First-principles data

InTeI (space group P21/c), ultrathin sheet, 2 monolayers by HSE06@PBE → electron affinity χ 4.35 eV
α-quartz SiO2 (space group P3121), (10-10) surface plane, film thickness 10.0 Å by PBEsol → electron affinity χ 3.97 eV; vs experiment: SiO2 (phase not stated): electron affinity 0.9 eV
alpha-SnSe, ultrathin sheet, number of layers: 1 by LDA → electron affinity χ 3.70 eV; vs experiment: SnSe (orthorhombic (GeS-type, Pnma)): electron affinity 4.03 eV ((100) face, photoemission plus optical absorption)
Sr2HfZrO6 (space group I4/m), (1 0 0) surface plane, film thickness 8.6 Å by PBEsol → electron affinity χ 2.21 eV
Ga2Al2P3Cl3, (100)-oriented film, thickness: approx. 10 Å, indexing: ordered cell, substitution: Sb for outermost P by LDA → electron affinity χ 3.99 eV
HSnPO3 (space group Cc), ultrathin sheet, number of layers: 1 by HSE06@PBE → electron affinity χ 1.73 eV
Mg3SSe2 (space group P-3m1), (10-10) surface plane, film thickness 6.6 Å by HSE06@PBE → electron affinity χ 3.15 eV
SnSi (space group Pmma), (0 0 1) surface plane, 12.2-Å-thick slab passivated with hydrogen by PBE → electron affinity χ 4.36 eV
In2Ga2AlAs5 (space group R3m), (11-20) surface, 4.1 Å film by LDA → electron affinity χ 3.77 eV
Al3BP4 (space group Cm), (010) surface, 9.3 Å film by PBE0@PBE → electron affinity χ 3.39 eV
zircon-type ZrSiO4, (1 1 0) surface plane, film thickness 9.3 Å by PBE → electron affinity χ 3.36 eV
chalcopyrite CdGeP2, (1 1 0) surface plane, film thickness 8.1 Å by WC → electron affinity χ 4.44 eV; vs experiment: CdGeP2 (chalcopyrite, I-42d): electron affinity 3.98 eV
LiC (space group Immm), (010) surface, 12.0 Å film by PBEsol → electron affinity χ 3.60 eV
Bi2GaSbS6, ultrathin sheet by LDA (remark: doubtful) → electron affinity χ 5.13 eV
Hf2N2O (space group C2/c), (0 0 1) surface plane, film thickness 7.2 Å by LDA → electron affinity χ 4.39 eV
HfSSe (space group P3m1), sheet, 1 layer by PBE → electron affinity χ 4.96 eV